Formula & Space group & Case & Method & Remark & Result & observed \\
\hline
orthorhombic Cd2SnZnO4 & Amm2, No. 38 & - & PBE+D3(BJ) & - & static dielectric constant 32 & - \\
ZrSnSe2Te2 & - & sheet, +1.5% biaxial strain in its plane & PBE & - & calculated band gap 0.0 eV & - \\
monoclinic Sn2OF2 & C2/m, No. 12 & under biaxial strain of +1% in the (001) plane, other dimensions fixed & r2SCAN+rVV10 & - & calculated smallest direct gap 2.905 eV & - \\
Ba2SrTi3O9 & P4mm & +2.4% biaxial strain in the (001) plane, other dimensions held & PET-OMat-S+D3(BJ) (machine-learned potential) & - & energy relative to the unstrained cell 16.64 meV/atom; mean in-plane stress, positive in tension 8.189 GPa & - \\
trigonal Co5PtNi4 & P3m1, No. 156 & - & PET-OMat-S (machine-learned potential) & - & volume 12 Å³ per atom & - \\
rhombohedral ordered AlAs0.5Sb0.5 & R3m, No. 160 & - & PBEsol & - & lattice constant a 4.189 Å; lattice constant c 20.57 Å; density 3.994 g/cm³; mean distance to the nearest neighbour 2.518 Å & - \\
tetragonal CaC2 & - & - & PET-OMAD-S (machine-learned potential) & - & elastic constant C11 110.1 GPa; elastic constant C12 29.03 GPa; elastic constant C13 15.23 GPa; elastic constant C33 255.6 GPa; elastic constant C44 -6.62 GPa & - \\
YFe3 & R-3m & +1.6% biaxial strain in the (0001) plane & PBE & - & volume 15 Å³ per atom & - \\
monoclinic CsLuC2O6 & C2/c, No. 15 & +2% [100] uniaxial strain, lateral dimensions fixed & r2SCAN+D4 & doubtful & hole mass (harmonic mean over directions) 2.974 m_e & - \\
InP & - & +1.5% [110] uniaxial strain, lateral dimensions fixed & LDA & - & hole mass (harmonic mean over directions) 0.104 m_e; energy relative to the unstrained cell 1.744 meV/atom; uniaxial stress, positive in tension 1.826 GPa & unstrained InP (zincblende, F-43m): hole mass 0.6 m_e \\
tetragonal BaSrRu2O6 & P4/mmm, No. 123 & (001)-plane biaxial strain: -1.5% & PBE & doubtful & spin polarisation near the Fermi level 1.60 %; largest spin moment on one atom 1.236 μB & - \\
polar orthorhombic HfO2 & Pca2_1, No. 29 & (001)-plane biaxial strain: +3% & LDA & doubtful & hole mass (harmonic mean over directions) 1.963 m_e & - \\
anti-K2NiF4-type Ba4Sb2O & - & uniaxial strain ε = +3% along [110] & r2SCAN & - & volume 37 Å³ per atom & unstrained Ba4Sb2O (I4/mmm): volume 33.55 Å³/atom (diffraction) \\
wurtzite Si0.5Ge0.5 & - & - & PBEsol & without LO-TO splitting & highest zone-center phonon frequency 404 cm⁻¹ & Si0.5Ge0.5 (diamond-type random alloy, Fd-3m): highest zone-centre phonon 490 cm⁻¹ (film, 300 K, Raman scattering) \\
Gd2Ni8P & Amm2 & - & PBE+U & - & volume 14 Å³ per atom & - \\
trigonal ordered Sn0.2Si0.8C & P3m1, No. 156 & - & PBE & - & bulk modulus 188 GPa & - \\
trigonal TiSi3O8 & P3, No. 143 & at a pressure of 1.5 GPa & GLLB-SC & - & mean electron effective mass 4.67 electron masses & - \\
InGaSb2 & P3m1 & -1.2% biaxial strain in the (10-10) plane & PBEsol & - & energy relative to the unstrained cell 2.822 meV/atom; mean in-plane stress, positive in tension -1.169 GPa & - \\
cubic In2Ge2O7 & Fd-3m, No. 227 & - & RPBE & - & volume 11 Å³ per atom & In2Ge2O7 (C2/m): volume 12.54 Å³/atom (diffraction) \\
orthorhombic Cs2Pb2Br5I & Cmmm, No. 65 & (010)-plane biaxial strain: +0.8% & PET-OMat-S (machine-learned potential) & - & volume 46 Å³ per atom & - \\
Ba2TiSnO6 & Fm-3m & - & PBEsol & - & lattice constant a 8.117 Å; density 6.673 g/cm³; mean distance to the nearest neighbour 2.166 Å & - \\
In3GaSe4 & P3m1 & +0.5% uniaxial strain along [0001] & PBE0@PBE & - & calculated smallest direct gap 1.669 eV & - \\
tetragonal Ti2AgIn & P4mm, No. 99 & - & PBE & doubtful: it includes the strain energy of another functional's geometry & formation energy 0.0 eV per atom & - \\
TaSnS4 & Cmmm & at 3 GPa & MACE-MPA-0 (machine-learned potential) & - & volume 22 Å³ per atom & - \\